Simulation summary

| Compound | Symmetry | System | Functional | Remark | Result | expt. |
|---|---|---|---|---|---|---|
| Cd2MgSeTe2 | P3m1 | - | PBE0@PBE | - | theoretical VBM–CBM gap 1.9 eV | - |
| Nb | Im-3m | at 10 GPa | DFT-PBE | - | DOS near E_F (about ±0.2 eV) 1.463 states/eV per atom; mean carrier speed at the Fermi energy 5.792 10⁵ m/s | - |
| MgAgN | Pnma | +1.6% uniaxial strain along [100] | DFT-PBE | - | DOS near E_F (about ±0.4 eV) 0.169 states/eV per atom | - |
| Sr2HfZrO6 | P4/m | on the lattice of Sr2HfTiO6 | DFT-r2SCAN | - | theoretical lowest direct bandgap 4.240 eV | - |
| ordered Ge0.1Si0.9 | I-4m2 | -0.8% uniaxial strain along [100] | GFN1-xTB (tight binding) | doubtful | CBM effective mass 0.35 m₀ | - |
| rock-salt LiCl | - | - | GW (G0W0 from PBE) | - | theoretical lowest direct bandgap 9.246 eV | band gap = 9.4 eV |
| Ag2CO3 | C2/c | - | r²SCAN+D3(BJ) | - | theoretical lowest direct bandgap 1.929 eV | - |
| PbHfO3 | P4mm | -1.6% uniaxial strain along [001] | PET-OMat-S (machine-learned potential) | - | E_strained − E_unstrained 2.033 meV per atom; uniaxial stress (tension positive) -2.979 GPa | - |
| rhombohedral CrCl3 | - | - | DFT-HSE06 | - | largest atomic spin magnetic moment 2.788 μ_B | ordered moment = 2.86 μB (single crystal, for Cr, 5.5 K, single-crystal neutron diffraction) |
| PbO | P42/mmc | - | PET-OMat-S (machine-learned potential) | - | second-order elastic constant C44 17.76 GPa; ν_H 0.338; longitudinal acoustic velocity (polycrystalline average) 3.048 km s⁻¹; speed of sound (shear waves, polycrystal) 1.509 km s⁻¹; elastic Debye temperature θ_D 182.7 K | - |
| Li6O2ClBr | P4/mmm | - | PBEsol+D3(BJ) | - | theoretical VBM–CBM gap 4.7 eV | - |
| HfSi5C6 | P3m1 | - | GFN1-xTB (tight binding) | - | VRH shear modulus G 43.39 GPa; Hill-averaged Young's modulus 120.3 GPa; second-order elastic constant C11 342.6 GPa; second-order elastic constant C12 108.7 GPa; second-order elastic constant C13 80.60 GPa | - |
| HfSnO4 | Cmmm | -1% biaxial strain in the (001) plane | DFT-PBEsol | - | mean atomic volume 12 A^3/atom | - |
| HgS | P63mc | - | DFT-HSE06 | - | theoretical lowest direct bandgap 0.473 eV | HgS (α (cinnabar, hexagonal), P3121): band gap = 2.0 eV |
| Sr2HfSnO6 | I4/m | -1% uniaxial strain along [110] | DFT-r2SCAN | - | CBM effective mass 0.40 m₀ | - |
| ZrSnS2Se2 | - | sheet | DFT-PBEsol | - | a 3.676 angstrom; lattice parameter b 6.526 angstrom; average nearest-neighbor distance 2.583 angstrom; geometric thickness (center to center of the outermost atoms) 3.201 angstrom; d_min(Se–first shell) 2.678 angstrom; longest Se bond length in the first coordination shell 2.730 angstrom | - |
| L12 PdCu3 | Pm-3m | on the lattice of AuCu3 | EAM (force field) | - | longitudinal acoustic velocity (polycrystalline average) 3.894 km s⁻¹; speed of sound (shear waves, polycrystal) 1.557 km s⁻¹; elastic Debye temperature θ_D 222.3 K | unstrained PdCu3 (Fm-3m): Debye temperature = 323 K (calorimetric, disordered) |
| beta-NiGa | - | - | PBE+rVV10L | without LO-TO splitting | highest optical phonon frequency at Γ 206 1/cm | - |
| CuBiH4 | Cmmm | at 1 GPa | DFT (LDA) | - | mean atomic volume 10 A^3/atom | - |
| ordered Sn0.25Si0.75C | P-43m | at 12 GPa | HSE06@PBE | - | theoretical lowest direct bandgap 2.592 eV | - |
| B2 CsCl | - | -0.75% biaxial strain in the (111) plane | DFT-r2SCAN | - | mean atomic volume 35 A^3/atom | unstrained CsCl (Pm-3m): volume = 34.84 Å³/atom (diffraction) |
| zinc-blende SiC | - | - | DFT (LDA) | - | theoretical lowest direct bandgap 4.541 eV | smallest direct gap = 6.0 eV (cubic, 300 K) |
| ordered Ge0.75Sn0.25 | P3m1 | - | DFT-PBE | - | E_f 0.1 eV/atom | - |
| MnSe | R-3m | +1.5% biaxial strain in the (0001) plane | PET-OMat-S (machine-learned potential) | - | E_strained − E_unstrained 2.603 meV per atom; mean in-plane normal stress in the tension-positive convention 1.413 GPa | - |